DFT results

Within r2SCAN+SOC, rhombohedral Ag$_3$AuSe$_2$ (silver gold selenide) (R32, No. 155) (+2% uniaxial strain along [11-20]) is found to have a volume of 22 Å³ per atom. When unstrained Ag3AuSe2 (I4132) is measured, the volume is 20.62 Å³/atom (diffraction).
Within MACE-MPA-0 (machine-learned potential), hexagonal La$_2$PdCuGe$_2$ (lanthanum palladium copper germanide) (P$\bar{6}$m2, No. 187) is found to have a volume of 23 Å³ per atom.